According to DFT (PBEsol), CdF3H3Ti (Pmmm) has a density of 3.047 g/cm³, a mean distance to the nearest neighbour of 1.844 Å, a lattice constant a of 3.641 Å, a lattice constant b of 3.820 Å, a lattice constant c of 8.631 Å and a mean distance from the Ti site to its 6 nearest neighbours of 1.852 Å.

At the DFT (PBE) level, CoCuIn (P3m1) shows a density of 8.931 g/cm³, a mean distance to the nearest neighbour of 2.589 Å, a lattice constant a of 4.274 Å, a lattice constant c of 2.789 Å and a mean distance from the Co site to its 14 nearest neighbours of 2.861 Å.

According to DFT (PBEsol), FLuTe (R-3m) has a density of 7.893 g/cm³, a mean distance to the nearest neighbour of 2.643 Å, a lattice constant a of 4.043 Å, a lattice constant c of 28.68 Å and a mean distance from the Te site to its 4 nearest neighbours of 2.952 Å.

At the DFT (PBE) level, cubic LaO3Ti shows a density of 6.301 g/cm³, a mean distance to the nearest neighbour of 2.141 Å, a lattice constant a of 3.955 Å and a mean distance from the Ti site to its 6 nearest neighbours of 1.978 Å. Experimentally, it has a = 3.92 Å (diffraction).